DFT results

Formula; Space group; Theory; Remark; Result; measured
Cs2Mn3S4; Ibam, no. 72; hybrid DFT (HSE06); -; atomic volume 27.5 Å³ per atom; volume = 26.86 Å³/atom (diffraction)
scheelite zirconium germanate; -; DFT-PBE; -; "modulus of elasticity in shear 84 GPa; modulus of elasticity in tension 221 GPa"; -
MgNiO2; I4_1/amd, no. 141; r2SCAN+U; -; formation energy from the elements -2.15 eV per atom; -
NaAg2PS4; I-42m; hybrid DFT (HSE06); -; theoretical smallest direct band-gap energy Eg,dir 1.96 eV; -
Li7O2N; Immm, no. 71; DFT-PBE; -; formation energy from the elements -1.15 eV per atom; -
Cu4Mn3O8; P2/m; DFT (r2SCAN); -; "largest atom-resolved magnetic moment 3.30 μ_B; magnetic polarization J 0.57 T"; -
BaLa2Hg6; P6/mmm, no. 191; DFT (r2SCAN); -; "largest atom-resolved magnetic moment 0.10 μ_B; magnetic polarization J 0.02 T; magnitude of the spin polarisation P at the Fermi energy 20 %; ferromagnetic stabilization energy relative to the lowest competing magnetic order 1.6 meV per magnetic atom"; -
AgTcO(PO4); Pna21; DFT (r2SCAN); -; magnetization M 0.00 Bohr magnetons per atom; -
RbTlBr2; Amm2; r2SCAN+rVV10; -; "ρ 5.38 g/cm³; cohesive energy per atom 2.99 eV per atom"; -
Cs3NiCl5; I4/mcm, no. 140; r2SCAN+U; -; ρ 3.36 g/cm³; -
Rb2BiTaO6; Fm-3m, no. 225; r2SCANh; -; "theoretical smallest direct band-gap energy Eg,dir 1.75 eV; ρ 7.92 g/cm³; formation energy ΔEcp relative to the most competing phases 50 meV/atom"; -
Ho4OsZn3; Cmmm, no. 65; DFT (r2SCAN); 4f moments left out; magnetization M 0.00 Bohr magnetons per atom; -
TiCrP; P-62m; DFT (r2SCAN); -; magnetization M 0.09 Bohr magnetons per atom; -
Mn2F5; C2/c, no. 15; r2SCAN+U+rVV10; -; "largest atom-resolved magnetic moment 4.10 μ_B; magnetic polarization J 1.14 T; ferromagnetic stabilization energy relative to the lowest competing magnetic order 9 meV per magnetic atom"; -
Zr2BeN; Cmcm; DFT (r2SCAN); -; formation energy from the elements -1.03 eV per atom; -
Fe2MnSb; Cmcm, no. 63; DFT (r2SCAN); -; "largest atom-resolved magnetic moment 3.46 μ_B; magnetic polarization J 1.73 T; magnitude of the spin polarisation P at the Fermi energy 36 %; ferromagnetic stabilization energy relative to the lowest competing magnetic order 22 meV per magnetic atom"; -
MnFe2B3; P2_1/c, no. 14; DFT (r2SCAN); -; "magnetic polarization J 1.46 T; magnitude of the spin polarisation P at the Fermi energy 11 %; ferromagnetic stabilization energy relative to the lowest competing magnetic order 75 meV per magnetic atom"; -
ordered Zr1.5Ti0.5Ni; Fmm2, no. 42; DFT-PBE; -; "modulus of elasticity in shear 25 GPa; modulus of elasticity in tension 69 GPa"; -
CsMo2OBr5; P4/mmm; r2SCAN+U+rVV10; -; "ρ 4.64 g/cm³; formation energy ΔEcp relative to the most competing phases 268 meV/atom"; -
YNi3B2; P6/mmm, no. 191; DFT (r2SCAN); -; bulk elastic modulus 202 GPa; -
ilmenite-type CoMnO3; -; r2SCAN+U; -; "modulus of elasticity in shear 86 GPa; modulus of elasticity in tension 226 GPa"; -
YFe(BO3)2; R-3, no. 148; DFT-PBE; -; "ρ 4.10 g/cm³; formation energy ΔEcp relative to the most competing phases 47 meV/atom; cohesive energy per atom 6.46 eV per atom"; -
Ta3C2N; P63/mmc; DFT (r2SCAN); -; formation energy from the elements -0.81 eV per atom; -
CsBaBr3; C2/m; HSEsol; -; "theoretical smallest direct band-gap energy Eg,dir 5.26 eV; ρ 4.12 g/cm³; formation energy ΔEcp relative to the most competing phases 29 meV/atom"; CsBaBr3 (phase not stated): density = 3.8 g/cm³ (single crystal, Eu-doped)